Calculated properties

Task: estimate the HSE06+D3 result for WAl4 in Cm.
Answer: formation energy -0.2 eV per atom

Task: estimate the DFT-PBEsol result for cubic Laves phase LuIr2.
Answer: formation energy -0.8 eV per atom

Q: What does r2SCAN+U give for manganese metasilicate clinopyroxene?
A: The formation energy is -2.7 eV per atom.
Measurements on MnSiO3 (rhodonite, P-1) find a formation enthalpy of -1319 kJ/mol (298.15 K).

Q: What does RPBE give for NdFeO3 in Pnma?
A: The formation energy is -2.2 eV per atom.
In experiments on NdFeO3 (Pnma), the formation enthalpy is -1360 kJ/mol (compiled experimental thermochemistry).

Task: estimate the HSEsol result for Ba4Ge3S9Cl2 in P63.
Answer: formation energy -1.6 eV per atom

Task: estimate the r2SCAN, corrected for spin-orbit coupling result for paraelectric antimony sulfoiodide in Pnma.
Answer: formation energy -0.4 eV per atom
Experiment gives SbSI (phase not stated) a formation enthalpy of -25.4 kcal/mol (vapour pressure measurement).

Q: What does BEEF-vdW give for lutetium monosilicide in Cmcm?
A: The formation energy is -0.8 eV per atom.

Task: estimate the DFT-r2SCAN result for Rb5Li6B11O22 in C2.
Answer: formation energy -2.5 eV per atom

Q: What does DFT-PBE give for Nd3Te4 in I-43d?
A: The formation energy is -1.4 eV per atom.

Task: estimate the r2SCAN, corrected for spin-orbit coupling result for Sn4As3 in R-3m.
Answer: formation energy 0.0 eV per atom

Q: What does vdW-DF2 give for KAg2SbS4 in I-42m?
A: The formation energy is -0.5 eV per atom.

Q: What does vdW-DF3-opt2 give for CsIO3 in R3m?
A: The formation energy is -1.1 eV per atom.
In experiments on CsIO3 (phase not stated), the formation enthalpy is -526.3 kJ/mol (298 K).

Q: What does rVV10 give for Na2Be4(B2O5)(BO3)2 in P1?
A: The formation energy is -2.6 eV per atom.

Task: estimate the vdW-DF-cx result for LuAu2 in I4/mmm.
Answer: formation energy -0.9 eV per atom

Task: estimate the DFT-PBE result for chalcopyrite silver gallium selenide in I-42d.
Answer: formation energy -0.5 eV per atom
As measured, it has a formation enthalpy of -239.4 kJ/mol (298 K, EMF).

Q: What does DFT-HSE06 give for H4B2O4 in P21/c?
A: The formation energy is -1.4 eV per atom.
In experiments on H4B2O4 (phase not stated), the formation enthalpy is -335.6 kcal/mol (single crystal, 298 K, reaction calorimetry).

Task: estimate the DFT-r2SCAN result for Laves phase CsBi2 in Fd-3m.
Answer: formation energy -0.3 eV per atom

Q: What does B3LYP give for Ba2BiInS5 in Cmc21?
A: The formation energy is -1.4 eV per atom.

Task: estimate the revPBE+D3 result for Zn2MoO4(TeO3) in P21 (remark: D3 may have made this false).
Answer: formation energy -1.5 eV per atom

Task: estimate the optB86b-vdW result for LaV2Al20 in Fd-3m.
Answer: formation energy -0.2 eV per atom

Task: estimate the PBE+D3 result for Sn2Ta2O7 in Fd-3m.
Answer: formation energy -2.2 eV per atom

Task: estimate the vdW-DF-cx result for rock-salt scandium nitride in Fm-3m.
Answer: formation energy -2.2 eV per atom
Experimentally, it has a formation enthalpy of -284.5 kJ/mol (single crystal, 298 K).

Task: estimate the r2SCAN, corrected for spin-orbit coupling result for GdPdBi in F-43m.
Answer: formation energy -1.0 eV per atom

Q: What does BEEF-vdW give for Tl6SI4 in P4/mnc?
A: The formation energy is -0.7 eV per atom.
Experiment gives it a formation enthalpy of -595 kJ/mol (at 298 K, by electromotive force measurements).

Task: estimate the rev-vdW-DF2 result for NaCl-type ytterbium monoselenide.
Answer: formation energy -2.0 eV per atom
In experiments on it, the formation enthalpy is -443.9 kJ/mol (298 K).

Task: estimate the HSEsol result for ferroelectric sodium nitrite.
Answer: formation energy -0.9 eV per atom
As measured, it has a formation enthalpy of -359 kJ/mol (rhombic, 298 K).

Q: What does DFT (LDA) give for K2AgIn3Se6 in C2/c?
A: The formation energy is -0.7 eV per atom.

Q: What does r2SCAN+D3 give for manganese tungstate in P2/c (remark: D3 may have made this false)?
A: The formation energy is -2.3 eV per atom.
As measured, it has a formation enthalpy of -1305.4 kJ/mol (298 K).

Q: What does DFT-PBEsol give for tetragonal SrC2 in I4/mmm?
A: The formation energy is 0.1 eV per atom.
Measurements on it find a formation enthalpy of -18 kcal/mol (298 K).

Task: estimate the r2SCAN+rVV10, corrected for spin-orbit coupling result for Na2ZnSn2S6 in Fdd2.
Answer: formation energy -0.8 eV per atom

Q: What does optB86b-vdW give for trinickel tetrasulfide in Fd-3m?
A: The formation energy is -0.5 eV per atom.
Experimentally, it has a formation enthalpy of -301.2 kJ/mol (298 K).

Task: estimate the r2SCAN0 result for Th3P4-type La3S4.
Answer: formation energy -2.6 eV per atom
In the lab, it shows a formation enthalpy of -401 kcal/mol (298 K).